DFT results

Within MACE-MPA-0 (machine-learned potential), Ni3PdSi4 in Pm is found to have a formation energy of -0.50 eV per atom.
β-gold monoselenide was studied in GGA-PBEsol, where its volume equals 22.2 Å³ per atom. Experiment gives it a volume of 23.02 Å³/atom (diffraction).
Within PET-MAD-S 1.6 (machine-learned potential), the (110) surface plane of cubic silver iodide in #225 (8.5 Å film) is found to have a surface energy of 0.23 J/m².
The (11-20) surface plane of trigonal AlBN2 in #156 (7.1 Å film) was studied in GGA-PBEsol, where its electron affinity equals 2.54 eV.
The (100) surface plane of monoclinic IrCoGeSi in #4 (9.4 Å film) was studied in GGA-PBE, where its surface energy equals 1.16 J/m².
A neutral missing nickel atom (VNi) in rhombohedral RuNiGe4 in #166 (24-atom cell, from the pure elements) was studied in vdW-DF-C09 (remark: doubtful: it includes the strain energy of another functional's geometry), where its formation energy equals 0.89 eV.
A neutral missing nitrogen atom (VN) (site 5 of 8) in monoclinic SnGe2Si3N8 in #6 (28-atom cell) was studied in GGA-PBEsol (remark: doubtful), where its net spin moment of the cell equals 0.082 μB and its largest spin moment on one atom equals 0.023 μB.
Within DFT-LDA, the (100) surface plane of tetragonal YZnAsO in #129 (5.9 Å film) (remark: doubtful: it includes the strain energy of another functional's geometry) is found to have a surface energy of 1.35 J/m².